- ordered Sn0.5Ge0.5O2 (010) surface (P21/c), 9.4 Å film: DFT (PBEsol) (remark: doubtful: it includes the strain energy of another functional's geometry) surface energy per unit area 1.09 J/m²
- In2GaSb3 (P3m1), In(Ga)^0 defect, 24-atom cell, from the pure elements: DFT (LDA) E_f -0.03 eV
- MgAu2TiGe2 (R3m), (11-20) surface, 4.3 Å film: DFT (PBEsol) surface energy per unit area 1.20 J/m²
- 3R-NbS2 (R3m), sheet, 3 layers: rVV10 energy of cleavage 0.50 J/m²
- low cristobalite (SiO2), (001) facet, 5.2 Å film: HSE06@PBE electron affinity 4.15 eV; vs experiment: SiO2 (amorphous): electron affinity 0.9 eV (300 K, approximate)
- CrMoN2 (P3m1): DFT (LDA) (remark: doubtful) density of states N(E) averaged over approximately EF ± 0.4 eV 0.585 states/eV per atom
- Sb2Se2Te (R3m), 2D sheet, 3 layers: DFT (LDA) (remark: doubtful: the gap is so narrow that the bands may be crossed or inverted) computed bandgap 0.08 eV
- ordered Sn0.2Si0.8C (R3m): GFN1-xTB (tight binding) Voigt–Reuss–Hill shear modulus 121.9 GPa, Young's modulus (Voigt–Reuss–Hill average) 303.9 GPa, single-crystal elastic constant C11 397.1 GPa, single-crystal elastic constant C12 128.8 GPa
- ordered W0.5Mo0.5Al5 (P312), In(Al) defect (site 4 of 5), 1 in 40: DFT (PBE) density of states N(E) averaged over approximately EF ± 0.4 eV 0.200 states/eV per atom
- ordered AlAs0.5P0.5 (11-20) surface (P3m1), 9.9 Å film: DFT (LDA) computed bandgap 1.64 eV
- CrSBr (Pmmn), 2D sheet, 1 layer: DFT (LDA) electron affinity 5.60 eV
- D019 Ti3In (0001) surface, 4.7 Å film: DFT (PBE) electron work function 4.25 eV
- Fe2Co3Al (110) surface (P4/mmm), 6.1 Å film: DFT (PBE) surface energy per unit area 2.19 J/m²
- TiAgAl2 (P4/mmm): EAM (force field) (remark: doubtful: it relaxed to a cell whose proportions differ from the given one's by over 8%) bulk modulus B 74 GPa
- ordered Ge1.5Si1.5N4 (R3), H(i)^0 defect, 28-atom cell, from the pure elements: DFT (PBE) (remark: doubtful: it includes the strain energy of another functional's geometry) E_f 2.56 eV
- Ag3Cd3Sn2 (Pmm2): RPBE density of states N(E) averaged over approximately EF ± 0.4 eV 0.322 states/eV per atom
- ordered W0.5Mo0.5SSe (Cm), 2D sheet, 1 layer: r2SCAN+D3(BJ) energy of cleavage 0.45 J/m²
- MoSSe (P-6m2), Se(S)^0 defect, 24-atom cell: r2SCAN+rVV10 computed max. energy gap near EF 0.778 eV, computed occupied-unoccupied gap 0.778 eV; vs experiment: MoSSe (P3m1): optical gap 1.78 eV (film, 1 layer, 0 K, photoluminescence of the neutral exciton)
- orthorhombic MgGeN2 (010) surface (Pna21), 13.3 Å film: DFT (LDA) (remark: doubtful: it includes the strain energy of another functional's geometry) surface energy per unit area 1.96 J/m²
- TiWGe2Si2 (110) surface (F222), 4.1 Å film: DFT (PBEsol) mean NN distance 2.469 Å, distance between the top and bottom atomic planes of the slab 3.356 Å, min. internuclear distance 2.428 Å
- monoclinic ZrO2 (010) surface, 7.8 Å film: DFT (PBEsol) electron affinity 1.51 eV; vs experiment: ZrO2 (phase not stated): electron affinity 2.4 eV
- ordered In0.25Ga0.75As0.75Sb0.25 (Cm): MACE-MPA-0 (machine-learned potential) average volume per atom 26.7 Å^3/atom
- beta-Si3N4, Li(i)^0 defect, 28-atom cell: PBE+D3(BJ) computed max. energy gap near EF 4.187 eV, computed occupied-unoccupied gap 0.000 eV; vs experiment: undoped Si3N4 (amorphous): band gap 5.0 eV (approximate value)
- NiAl4 (R-3m), neutral Al interstitial, 35-atom cell, Al-rich: DFT (PBE) E_f 1.92 eV
- CoAl, (001) surface slab, about 12 Å thick (on the ordered crystal's own axes), with Ag for the outermost Al: DFT (r2SCAN) (remark: doubtful) electron work function 4.48 eV
- K4PtNiH4 (P4/mmm), (110) surface, 11.4 Å film: DFT (PBEsol) electron affinity 2.10 eV
- HfZrTaNb2N5 (Imm2): SevenNet-0 (machine-learned potential) (remark: doubtful: the cell and its end members may not have kept one structure) mixing enthalpy with respect to Imm2 Zr2TaNb2N5 and Imm2 Hf2TaNb2N5 -3.187 meV per atom
- rh-In2O3 (0001) surface, 7.3 Å film: DFT (PBEsol) electron affinity 5.11 eV; vs experiment: In2O3 (Ia-3): electron affinity 4.45 eV
- ordered Hf0.25Zr0.75SeS (C2): revTPSS (remark: doubtful: it includes the strain energy of another functional's geometry) mixing enthalpy with respect to C222 HfZr3S8 and C222 HfZr3Se8 16.33 meV per atom
- NiTi2, (111) surface slab, about 10 Å thick, with W for the outermost Ti: WC density of states N(E) averaged over approximately EF ± 0.2 eV 1.251 states/eV per atom
- Hf3S5Se (R3), 2D sheet, 3 layers: DFT (r2SCAN) hole effective mass mh* harmonically averaged over directions 0.273 m₀
- Pb5Se4Te (C2/m), (100) surface, 12.6 Å film: DFT (PBEsol) mean NN distance 2.890 Å, distance between the top and bottom atomic planes of the slab 11.18 Å, min. internuclear distance 2.802 Å